Computed values

vdW-DF-C09 predicts that In$_{3}$Ga$_{2}$N$_{5}$ [Cm] has an E$_{f}$ of -0.38 eV atom⁻¹.
DFT (PBE) predicts that WMoSi$_{4}$ [C2/m] has an E$_{f}$ of -0.42 eV atom⁻¹.
PBE+D3(BJ) predicts that a freestanding sheet of WSSe [Cm] (1 layer thick) has an E$_{f}$ of -0.65 eV atom⁻¹.
MACE-MPA-0 (machine-learned potential) gives MoAl$_{12}$ [Im$\bar{3}$] an E$_{f}$ of -0.13 eV atom⁻¹.
MACE-MPA-0 (machine-learned potential) predicts that RbSn$_{4}$P$_{3}$O$_{12}$ [F$\bar{4}$3c] has an E$_{f}$ of -2.11 eV atom⁻¹.
optB86b-vdW gives NiSi$_{2}$P$_{3}$ [Imm2] (remark: doubtful: it includes the strain energy of another functional's geometry) an E$_{f}$ of -0.28 eV atom⁻¹.
DFT (PBEsol) gives AuFeTe$_{2}$ [P$\bar{3}$m1] (remark: doubtful) an E$_{f}$ of 0.09 eV atom⁻¹.
DFT-LDA gives a freestanding sheet of CdNi$_{2}$Br$_{6}$ [C2/m] (1 layer thick) (remark: doubtful: it includes the strain energy of another functional's geometry) an E$_{f}$ of -0.74 eV atom⁻¹.
PBE+D3(BJ) gives Sr$_{3}$GaN$_{3}$ [P6$_{3}$/m] an E$_{f}$ of -0.75 eV atom⁻¹.
SevenNet-l3i5 (machine-learned potential) gives ScGa$_{3}$N$_{4}$ [Pm$\bar{3}$m] an E$_{f}$ of -0.48 eV atom⁻¹.
r2SCAN meta-GGA gives Nb2Se3 [P21/m] (remark: doubtful: it includes the strain energy of another functional's geometry) an E$_{f}$ of -1.00 eV atom⁻¹.
MACE-MPA-0+D3(BJ) (machine-learned potential) predicts that Se5S4 [P1] (remark: doubtful: it relaxed to a cell whose proportions differ from the given one's by over 8%) has an E$_{f}$ of 0.01 eV atom⁻¹.
PET-OMAD-S+D3(BJ) (machine-learned potential) predicts that TiSi$_{3}$C$_{4}$ [P3m1] has an E$_{f}$ of -0.18 eV atom⁻¹.
DFT (PBE) predicts that boron monoarsenide (BAs) [P$\bar{6}$m2] (remark: doubtful: it includes the strain energy of another functional's geometry) has an E$_{f}$ of 0.37 eV atom⁻¹.
r2SCAN meta-GGA gives Ti$_{2}$SiGe [C2/m] an E$_{f}$ of -0.50 eV atom⁻¹.
Experiment gives GaSe (P-6m2) a formation enthalpy of -159 kJ/mol (298 K). DFT (PBE) predicts that GaSe [P63/mmc] has an E$_{f}$ of -0.35 eV atom⁻¹.
r²SCAN+D3(BJ) predicts that Ca$_{3}$Ag$_{3}$SbP$_{2}$ [P$\bar{6}$2m] has an E$_{f}$ of -0.85 eV atom⁻¹.
DFT (PBEsol) predicts that Ca2Pd3AuSi4 [C222] has an E$_{f}$ of -0.77 eV atom⁻¹.
DFT (PBE) predicts that In$_{2}$AlGaS$_{6}$ [R3] has an E$_{f}$ of -0.64 eV atom⁻¹.
DFT (PBE) predicts that Sc$_{3}$AlInN$_{5}$ [P2/m] (remark: doubtful: it includes the strain energy of another functional's geometry) has an E$_{f}$ of -1.44 eV atom⁻¹.
SevenNet-l3i5 (machine-learned potential) gives In$_{3}$GaAs$_{2}$Sb$_{2}$ [Pm] an E$_{f}$ of 0.00 eV atom⁻¹.
DFT (PBE) gives t-lanthanum orthoniobate an E$_{f}$ of -3.13 eV atom⁻¹.
LAK gives Si$_{2}$CGe [I$\bar{4}$2d] (remark: doubtful: it includes the strain energy of another functional's geometry) an E$_{f}$ of 0.20 eV atom⁻¹.
r²SCAN+D3(BJ) predicts that Nb$_{2}$W$_{2}$S$_{5}$Te$_{3}$ [Cm] (remark: doubtful: it includes the strain energy of another functional's geometry) has an E$_{f}$ of -0.79 eV atom⁻¹.
DFT (PBE) predicts that SnSi$_{3}$GeC$_{3}$ [Cm] (remark: doubtful: it includes the strain energy of another functional's geometry) has an E$_{f}$ of 0.39 eV atom⁻¹.
PET-OMAD-S (machine-learned potential) predicts that In$_{3}$Al$_{2}$BN$_{6}$ [P31m] has an E$_{f}$ of -0.43 eV atom⁻¹.
MACE-MPA-0 (machine-learned potential) predicts that a freestanding sheet of SnGeSe$_{2}$ [Pmc2$_{1}$] (1 layer thick) (remark: doubtful: it includes the strain energy of another functional's geometry) has an E$_{f}$ of -0.29 eV atom⁻¹.
r2SCAN meta-GGA predicts that AuCu4Al5 [Cm] has an E$_{f}$ of -0.25 eV atom⁻¹.
DFT (PBE) gives WReS$_{2}$TeSe [Pm] (remark: doubtful: it includes the strain energy of another functional's geometry) an E$_{f}$ of -0.32 eV atom⁻¹.
MACE-MPA-0 (machine-learned potential) predicts that Fe4Ni [I4/m] has an E$_{f}$ of 0.03 eV atom⁻¹.
SevenNet-0 (machine-learned potential) gives ZrGe$_{2}$SiO$_{8}$ [Pmmm] an E$_{f}$ of -2.17 eV atom⁻¹.
DFT (PBE) gives GaAlSiO$_{5}$ [Pc] an E$_{f}$ of -2.54 eV atom⁻¹.